Experiment gives Au3Cu (Pm-3m) a volume of 17.07 Å³/atom (diffraction). According to PBEsol, Au₃Cu (space group P4/mmm) has a mean atomic volume of 16 Å³/atom. At the LDA level, Au4Cu (space group I4/mmm) shows a mean atomic volume of 16 Å³/atom. According to PBEsol, Cs₂ZnCl₄F (space group P4/mmm) has a mean atomic volume of 30 Å³/atom. According to MACE-MPA-0 (machine-learned potential), MnFe₂Co₃ (space group P4/mmm) (-2.4% (110) biaxial strain) has a mean atomic volume of 11 Å³/atom. According to vdW-DF-cx, ZrIrCuZn (space group I-4m2) has a mean atomic volume of 15 Å³/atom. According to r²SCAN+rVV10, SnVTe₄ (space group P-6m2) has a mean atomic volume of 29 Å³/atom. At the PBEsol level, Cd₅SSeTe₃ (space group R3m) shows a mean atomic volume of 31 Å³/atom. According to LDA, Zn₂Hg₂SeTe₃ (space group P3m1) has a mean atomic volume of 29 Å³/atom.